DFT results

PBEsol gives hcp rhenium [P63/mmc] (P = 8 GPa) an average DOS within approximately ±0.2 eV of the Fermi level of 0.827 states/eV per atom, a ⟨vF⟩ of 5.677 10⁵ m/s, a Voigt–Reuss–Hill shear modulus of 195.9 GPa, a Hill Young's modulus EH of 511.2 GPa, a single-crystal elastic constant C11 of 708.4 GPa and a single-crystal elastic constant C12 of 335.7 GPa. Experiment gives Re (P63/mmc) at ambient pressure a shear modulus of 176 GPa (polycrystal, 293 K) and a C11 of 612.6 GPa (single crystal, 298 K). Experiment gives Re (hcp, P63/mmc) at ambient pressure a Young's modulus of 470 GPa (298 K). Experiment gives Re (hexagonal, P63/mmc) at ambient pressure a C12 of 277 GPa (single crystal, 293 K, ultrasonic). HSE06@PBE predicts that Ca3SbCl3 [Pm-3m] has a computed lowest direct band-gap energy E_dir of 2.757 eV. PET-OMat-S (machine-learned potential) gives fcc copper (P = 4.5 GPa) a mean atomic volume of 11.4 Å³ per atom. In experiments on Cu (Fm-3m) at ambient pressure, the volume is 11.81 Å³/atom (diffraction). PBEsol gives marcasite-type iron diselenide ((100)-plane biaxial strain: -1.2%) a lattice parameter a of 4.763 Å, a unit cell dimension b of 5.626 Å, a unit cell dimension c of 3.506 Å, a mass per unit volume of 7.557 g cm⁻³, a mean nearest-neighbour distance of 2.312 Å and a distance from iron to the closest atom in its first coordination shell of 2.312 Å. Measurements on FeSe2 (Pnnm) find a = 4.789, b = 5.777, c = 3.579 Å (148 K, diffraction, on the paper's own axes). Measurements on unstrained FeSe2 (marcasite, Pnnm) find a density of 7.05 g/cm³ (from X-ray cell). PBEsol predicts that monoclinic TiMo3 [P2/m] has a computed band gap of 0.00 eV. PBEsol predicts that CsCl-type MgLa (-1% [001] uniaxial strain) has a computed band gap of 0.00 eV. As measured, unstrained MgLa (Pm-3m) has a band gap of 0 eV (a metal, no gap). PET-OMAD-S+D3(BJ) (machine-learned potential) gives layered lithium cobalt oxide [R-3m] an average lattice thermal conductivity at 300 K of 34.01 W/(m K), a lattice thermal conductivity perpendicular to the c axis at 300 K of 46.77 W/(m K), a c-axis lattice thermal conductivity at 300 K of 8.485 W/(m K) and a κl,avg (300 K, no isotope scattering) of 35.02 W/(m K). In experiments on it, the thermal conductivity is 4 W/(m K) (polycrystal, 280 K, steady-state). PBEsol gives trigonal PdCuSnSb [P3m1] (lattice fixed to that of PdAuSnSb) an electrical resistivity at 300 K of 15.3 micro-ohm cm.